DFT-r2SCAN gives TiTaCu [P4/nmm] a resistivity from phonons at 300 K (in the basal plane) of 20.80 μΩ cm, a resistivity from phonons at 300 K (along c) of 63.00 μΩ cm, an electron-phonon coupling constant λ of 0.666 and an electrons' mean free path at 300 K of 3.179 nm.
DFT-r2SCAN predicts that HfGa₂Al [No. 139] has a resistivity from phonons at 300 K (in the basal plane) of 12.53 μΩ cm, a resistivity from phonons at 300 K (along c) of 12.83 μΩ cm, an electron-phonon coupling constant λ of 0.292 and an electrons' mean free path at 300 K of 12.66 nm.
DFT-PBEsol predicts that ScBC [No. 194] has a resistivity from phonons at 300 K (in the basal plane) of 5.410 μΩ cm, a resistivity from phonons at 300 K (along c) of 6.511 μΩ cm, an electron-phonon coupling constant λ of 0.163 and an electrons' mean free path at 300 K of 33.77 nm.
DFT-PBEsol predicts that Mg3TiAg4 [P4/mmm] (on the lattice of Mg3ScAg4) has a resistivity from phonons at 300 K (in the basal plane) of 24.06 μΩ cm, a resistivity from phonons at 300 K (along c) of 18.92 μΩ cm, an electron-phonon coupling constant λ of 0.284 and an electrons' mean free path at 300 K of 6.909 nm.
DFT-r2SCAN gives SrMg₆Y [No. 123] (in the unit cell of CaMg₆Y) a resistivity from phonons at 300 K (in the basal plane) of 20.61 μΩ cm, a resistivity from phonons at 300 K (along c) of 16.32 μΩ cm, an electron-phonon coupling constant λ of 0.357 and an electrons' mean free path at 300 K of 7.235 nm.
DFT-PBEsol gives MgAg3 [I4/mmm] a resistivity from phonons at 300 K (in the basal plane) of 2.896 μΩ cm, a resistivity from phonons at 300 K (along c) of 2.678 μΩ cm, an electron-phonon coupling constant λ of 0.176 and an electrons' mean free path at 300 K of 31.68 nm.
DFT-r2SCAN predicts that LaSc₂InN [No. 123] has a resistivity from phonons at 300 K (in the basal plane) of 38.73 μΩ cm, a resistivity from phonons at 300 K (along c) of 47.36 μΩ cm, an electron-phonon coupling constant λ of 0.274 and an electrons' mean free path at 300 K of 5.769 nm.
DFT-r2SCAN gives HfNi₂Si₂ [No. 139] (+2% uniaxial deformation along [001], cell otherwise fixed) a resistivity from phonons at 300 K (in the basal plane) of 16.74 μΩ cm, a resistivity from phonons at 300 K (along c) of 8.820 μΩ cm, an electron-phonon coupling constant λ of 0.302 and an electrons' mean free path at 300 K of 8.469 nm.
DFT-r2SCAN gives YTiMoIr2 [I-4m2] a resistivity from phonons at 300 K (in the basal plane) of 26.01 μΩ cm, a resistivity from phonons at 300 K (along c) of 40.12 μΩ cm, an electron-phonon coupling constant λ of 0.436 and an electrons' mean free path at 300 K of 5.669 nm.
DFT-r2SCAN predicts that YB₂C₂ [No. 127] has a resistivity from phonons at 300 K (in the basal plane) of 17.01 μΩ cm, a resistivity from phonons at 300 K (along c) of 17.55 μΩ cm, an electron-phonon coupling constant λ of 0.504 and an electrons' mean free path at 300 K of 9.645 nm. As measured, it has an electron–phonon coupling constant of 0.4 (polycrystal, by McMillan's formula, McMillan formula with Tc = 1.0 K).
DFT-r2SCAN predicts that Mg2YPd3 [P4/mmm] has a resistivity from phonons at 300 K (in the basal plane) of 10.13 μΩ cm, a resistivity from phonons at 300 K (along c) of 8.545 μΩ cm, an electron-phonon coupling constant λ of 0.293 and an electrons' mean free path at 300 K of 12.32 nm.
DFT-r2SCAN predicts that SrAgO₂ [No. 123] has a resistivity from phonons at 300 K (in the basal plane) of 9.873 μΩ cm, a resistivity from phonons at 300 K (along c) of 465.5 μΩ cm, an electron-phonon coupling constant λ of 0.244 and an electrons' mean free path at 300 K of 15.33 nm.
DFT-r2SCAN predicts that Mo₅Cu [No. 123] has a resistivity from phonons at 300 K (in the basal plane) of 45.49 μΩ cm, a resistivity from phonons at 300 K (along c) of 32.60 μΩ cm, an electron-phonon coupling constant λ of 1.119 and an electrons' mean free path at 300 K of 3.277 nm.
DFT-r2SCAN predicts that Zr4GeC2P [P-6m2] has a resistivity from phonons at 300 K (in the basal plane) of 25.36 μΩ cm, a resistivity from phonons at 300 K (along c) of 134.5 μΩ cm, an electron-phonon coupling constant λ of 0.329 and an electrons' mean free path at 300 K of 6.514 nm.
DFT-r2SCAN gives Ta [No. 229] ((111) in-plane biaxial strain of -1.5%) a resistivity from phonons at 300 K (in the basal plane) of 14.31 μΩ cm, a resistivity from phonons at 300 K (along c) of 14.11 μΩ cm, an electron-phonon coupling constant λ of 1.044 and an electrons' mean free path at 300 K of 3.343 nm. In the lab, unstrained Ta (Im-3m) shows a resistivity of 13.4 μΩ cm (293 K) and an electron–phonon coupling constant of 0.7 (tunnelling). In the lab, unstrained Ta (bcc, Im-3m) shows a resistivity of 13 μΩ cm (bulk).
DFT-r2SCAN predicts that Cu₅Al [No. 189] has a resistivity from phonons at 300 K (in the basal plane) of 3.894 μΩ cm, a resistivity from phonons at 300 K (along c) of 3.036 μΩ cm, an electron-phonon coupling constant λ of 0.204 and an electrons' mean free path at 300 K of 24.44 nm.